Calculated properties

a brookite titanium(IV) oxide(010) slab (13.9 Å film) was studied in DFT-LDA, where its theoretical electronic band gap equals 2.1 eV. In experiments on bulk TiO2 (brookite, Pbca), the band gap is 3.23 eV.
hexagonal Al2CO (aluminium monoxycarbide) (No. 187) was studied in HSE06@PBE, where its theoretical electronic band gap equals 3.0 eV.
Within rev-vdW-DF2, a freestanding sheet of 2H-tungsten(IV) sulfide (1 layer) is found to have a theoretical electronic band gap of 1.9 eV. In experiments on WS2 (2H monolayer, P63/mmc), the optical gap is 2.02 eV (monolayer, 300 K, photoluminescence).
Within DFT (PBE), Mg2Zn2H5F3 (Cm) is found to have a theoretical electronic band gap of 2.4 eV.
CaAs3 (C2/m) was studied in optB88-vdW, where its theoretical electronic band gap equals 0.0 eV. Measurements on CaAs3 (triclinic CaP3-family structure, P-1) find a band gap of 0.16 eV (single crystal, 10 K, ARPES).
a cubic strontium disilicide(001) slab (8.1 Å film) was studied in DFT (PBE), where its theoretical electronic band gap equals 0.0 eV. Measurements on bulk SrSi2 (SrSi2 type, P4332) find a band gap of 0.04 eV (thermal gap from carrier density at 180-300 K, Hall carrier density).
The (001) surface of Sc2TaNbO8 (Immm) (3.4 Å film) was studied in DFT (PBEsol), where its theoretical electronic band gap equals 2.2 eV.
Within HSE06@PBE, the (010) surface of orthorhombic InGaAlP3 (indium gallium aluminum phosphide) (No. 44) (5.9 Å film) is found to have a theoretical electronic band gap of 1.0 eV.
monoclinic HgMg4S4Se2Zn (No. 8) was studied in PW91, where its theoretical electronic band gap equals 1.7 eV.
The (100) surface of tetragonal HfSiO4 (hafnium(IV) silicate) (No. 119) (5.6 Å film) was studied in HSE06@PBE, where its theoretical electronic band gap equals 5.0 eV. Experimentally, bulk HfSiO4 (amorphous) has a band gap of 6.0 eV.
Within HSE06@PBE, a freestanding sheet of trigonal SnPt2S6 (tin platinum sulfide) (No. 162) (2 layers) is found to have a theoretical electronic band gap of 2.4 eV.
The (11-20) surface of LiGeSi (R3m) (11.6 Å film) was studied in PBEsol+D3(BJ)+SOC, where its theoretical electronic band gap equals 0.0 eV.